According to PBEsol, TiHf2CN2 in I4mm has a volume of 11 Å³/atom.
At the PBEsol level, NaLi2BrI2 in I4/mmm (external pressure of 1 GPa) shows a volume of 25 Å³/atom.
At the Hartree-Fock+SOC level, LuSF in P4/nmm shows a volume of 17 Å³/atom. In experiments on LuSF (R-3m), the volume is 18.72 Å³/atom (diffraction).
According to rev-vdW-DF2, calcium orthostannate (Ca2SnO4) in Imma has a volume of 15 Å³/atom. Experiment gives Ca2SnO4 (Pbam) a volume of 13.02 Å³/atom (diffraction).